DFT results

cubic Ag2O in Pn-3m by CHGNet 0.3.0 (machine-learned potential) => lowest zone-centre optic mode frequency (negative when imaginary) -30.42 cm⁻¹
vacancy-ordered double perovskite Cs2SnCl6 in Fm-3m, at 1 GPa by HSE06@PBE => computed minimum direct energy gap 3.932 eV; vs observed: Cs2SnCl6 (vacancy-ordered double perovskite, Fm-3m) at ambient pressure: band gap 3.9 eV
15R-silicon carbide, biaxial ε∥ = -0.5%, (0001) plane by GGA-PBEsol => lowest zone-centre optic mode frequency (negative when imaginary) 161.3 cm⁻¹, average electronic part of the relative permittivity 7.166, zero-frequency electronic refractive index (directional average) 2.677, extraordinary minus ordinary refractive index 0.060; vs observed: SiC (15-layer polytype, R3m): size of the birefringence 0.0474 (doped, at 584 nm, interference fringes in a prism); unstrained SiC (15R, R3m): electronic permittivity 6.52 (in the basal plane, 300 K), refractive index 2.65 (in the basal plane)
wurtzite MgSe in P63mc by r²SCAN => volumetric mass density 3.274 g/cc, avg. NN distance rNN 2.570 angstrom, cell parameter a 4.216 angstrom, unit cell dimension c 6.806 angstrom, average distance from the Se site to its 4 nearest neighbors 2.572 angstrom; vs observed: a = 4.145, c = 6.723 Å (hexagonal); MgSe (rock salt, Fm-3m): density 4.2 g/cm³
TaPbSbO₆ in F4̄3m, #216 by SevenNet-0+D3(BJ) (machine-learned potential) => lowest zone-centre optic mode frequency (negative when imaginary) -82.39 cm⁻¹
HfSSe in P3m1, #156, biaxial ε∥ = +1%, (0001) plane by vdW-DF => strain-induced change in total energy 2.158 meV per atom, average in-plane stress (σxx + σyy)/2 (tensile > 0) 1.322 GPa
AlYN₂ in R3̄m, #166 by HSE06@PBE => computed E_gap 1.9 eV
Al₄PAs₃ in Amm2, #38, +2.25% biaxial strain parallel to (001), zero out-of-plane strain by PET-OMat-S+D3(BJ) (machine-learned potential) => strain-induced change in total energy 11.39 meV per atom, average in-plane stress (σxx + σyy)/2 (tensile > 0) 3.515 GPa
ZrHfGe₂O₈ in I4̄, #82 by HSE06@PBE => computed minimum direct energy gap 5.930 eV
PdCoNi₂ in P4/mmm, #123 by PET-OMat-S (machine-learned potential) (remark: without LO-TO splitting) => top zone-centre optical mode 268 cm⁻¹
MoW₂Nb in Pmmm, #47, -1.5% biaxial strain parallel to (001), zero out-of-plane strain by PW91 => density of states N(E) averaged over approximately EF ± 0.2 eV 0.434 states/eV per atom, ⟨vF⟩ 7.607 10⁵ m/s
AlGa₂SbAs₂ in P3m1, #156 by r²SCAN (remark: without LO-TO splitting) => top zone-centre optical mode 368 cm⁻¹
SnVS₄, ultrathin sheet, both in-plane lattice constants changed by +1% by GGA-PBEsol => avg. NN distance rNN 2.401 angstrom, distance between the outermost atomic planes 2.831 angstrom, shortest V–neighbor distance in the first coordination shell 2.358 angstrom, longest V bond length in the first coordination shell 2.387 angstrom
Ti₃ZrO₈ in P2/m, #10, biaxial ε∥ = -2%, (010) plane by GFN1-xTB (tight binding) => strain-induced change in total energy 7.736 meV per atom, average in-plane stress (σxx + σyy)/2 (tensile > 0) -6.469 GPa
GaAlCu₂O₄ in P3̄m1, #164 by rSCAN => electron effective mass 0.54 mₑ
AlB2-type CaSi2 in P6/mmm by revPBE => ΔEf -0.3 eV atom⁻¹; vs observed: CaSi2 (6-layer polytype, R-3m): formation enthalpy -113.4 kJ/mol, or -0.3918 eV/atom (powder, 298 K, Knudsen effusion mass spectrometry and microbalance)
GeO₂ (germanium dioxide) in I4₁/amd, #141 by GGA-PBE => total (electronic + ionic) dielectric constant 13; vs observed: GeO2 (phase not stated): static permittivity 7.44 (in the basal plane, 298 K, infrared)
Nb₂HfN₃ in I4/mmm, #139, -1% strain applied along the [001] axis by GGA-PBEsol => mean ε_trans 0.147 %
InSbTe₃ in Immm, #71 by GGA-PBE => volumetric mass density 6.444 g/cc, avg. NN distance rNN 3.085 angstrom, cell parameter a 4.418 angstrom, lattice parameter b 6.273 angstrom, unit cell dimension c 23.03 angstrom, average distance from the In site to its 6 nearest neighbors 3.147 angstrom
FeI₂ (iron(II) iodide), ultrathin sheet, both in-plane lattice constants changed by +0.5% by GGA-PBE (remark: not the ground state) => avg. NN distance rNN 2.832 angstrom, distance between the outermost atomic planes 3.210 angstrom, shortest Fe–neighbor distance in the first coordination shell 2.832 angstrom, longest Fe bond length in the first coordination shell 2.832 angstrom
AlIn₂ScN₄ in Fmmm, #69 by PET-OMat-S (machine-learned potential) => ΔEf -0.6 eV atom⁻¹
TaBiBa₂O₆ in R3̄, #148 by SevenNet-0+D3(BJ) (machine-learned potential) (remark: without LO-TO splitting) => top zone-centre optical mode 758 cm⁻¹
Mo₂W₅Ta in Pm, #6, biaxial ε∥ = +1%, (010) plane by GGA-PBEsol => cell parameter a 2.770 angstrom, lattice parameter b 4.427 angstrom, unit cell dimension c 10.46 angstrom, volumetric mass density 16.78 g/cc, avg. NN distance rNN 2.726 angstrom, shortest W–neighbor distance in the first coordination shell 2.720 angstrom
Sn₂GeC in I2₁2₁2₁, #24, biaxial ε∥ = +3.6%, (001) plane by GGA-PBEsol => longest Sn bond length in the first coordination shell 2.801 angstrom, strain perpendicular to the (001) plane -4.931 %